Formula & Space group & Case & Functional & E$_{vac}$ − E$_{VBM}$ [eV] & expt. \\
\hline
CuPt-ordered GaAs$_{0.5}$P$_{0.5}$ & - & (11$\bar{2}$0) facet & r2SCAN+rVV10 & 5.3 & - \\
double perovskite Sr$_{2}$YNbO$_{6}$ & - & (111) facet & r2SCAN & 5.8 & - \\
zinc-blende ZnSe & F-43m & (110) surface & r2SCAN & 5.9 & ionisation energy = 6.82 eV ((110) face) \\
Zn$_{2}$SiO$_{4}$-II & - & (110) facet & r2SCAN & 7.9 & - \\